Computed values

At the LDA+SOC level, Co2Ni4AlGe5 (space group I4/mmm) shows a net magnetic moment μ of 0.05 μB per atom.
According to r2SCAN+SOC, Co2In3 (space group P-3m1) has a net magnetic moment μ of 0.43 μB per atom.
At the OFR2 level, RhV (space group Pm-3m) shows a net magnetic moment μ of 0.91 μB per atom.
According to vdW-DF-C09, Fe2MnNZn (space group P4/mmm) (+2% biaxial strain in the (110) plane) has a net magnetic moment μ of 1.39 μB per atom.
According to HSE06, GeMn5 (space group P-3m1) has a net magnetic moment μ of 3.45 μB per atom.
According to PBE0, Cd2MnS3 (space group P63mc) (remark: not the ground state) has a net magnetic moment μ of 0.83 μB per atom.
According to r2SCAN, CoCuAl2 (space group P4/mmm) (on the lattice of TiCuAl2) has a net magnetic moment μ of 0.29 μB per atom.
At the LDA (VWN) level, FMnTe (space group P3m1) (remark: not the ground state) shows a net magnetic moment μ of 1.43 μB per atom.
According to LAK, F6FeLi (space group R-3) (on the lattice of LiOsF6) has a net magnetic moment μ of 0.38 μB per atom.
At the PBEsol+SOC level, ordered Co2NiAl1.5In1.5 (space group I4/mmm) shows a net magnetic moment μ of 0.15 μB per atom.
According to LAK, L10 NiPt has a net magnetic moment μ of 0.68 μB per atom. Measurements on NiPt (disordered, Fm-3m) find a saturation moment per atom of 0.25 μB (disordered, vibrating sample magnetometer).
At the SCAN+rVV10 level, CoGe2 (space group Fm-3m) (on the lattice of CoSi2) shows a net magnetic moment μ of 0.00 μB per atom.
According to r2SCAN, La2Mn2O3Te2 (space group I4/mmm) (-2.4% biaxial strain in the (100) plane) has a net magnetic moment μ of 0.00 μB per atom.
According to r2SCAN, stannite-type Cu2MnS4Sn (+1% biaxial strain in the (110) plane) has a net magnetic moment μ of 0.62 μB per atom. Measurements on unstrained Cu2MnS4Sn (I-42m) find a saturation moment per atom of 0.5875 μB (in a saturating field, 1.4 K, vibrating-sample magnetometry).
According to SCAN, NaRuF6 (space group P312) has a net magnetic moment μ of 0.38 μB per atom.
At the r2SCAN+rVV10 level, Pd6Sc4TiV (space group C2/m) (remark: doubtful) shows a net magnetic moment μ of 0.22 μB per atom.
At the rev-vdW-DF2 level, GeNi5 (space group P2/m) (remark: doubtful) shows a net magnetic moment μ of 0.15 μB per atom.
At the WC level, CoPt2 (space group C2/m) shows a net magnetic moment μ of 0.84 μB per atom.
At the rVV10 level, VZrS3Te (space group P3m1) shows a net magnetic moment μ of 0.19 μB per atom.
At the PBEsol level, NaPoTeTi (space group R-3m) shows a net magnetic moment μ of 0.22 μB per atom.
At the r2SCAN level, FeCuC5N6O (space group I4mm) (+1.2% biaxial strain in the (001) plane) shows a net magnetic moment μ of 0.07 μB per atom.
At the LAK level, Br6Cs2Ru (space group Fm-3m) shows a net magnetic moment μ of 0.22 μB per atom.
According to MGGAC, rhombohedral O3V2 (-1% biaxial strain in the (10-10) plane) has a net magnetic moment μ of 0.80 μB per atom.
At the TASK level, Al2Co3V (space group P4/mmm) (+1.2% uniaxial strain along [001]) shows a net magnetic moment μ of 0.38 μB per atom.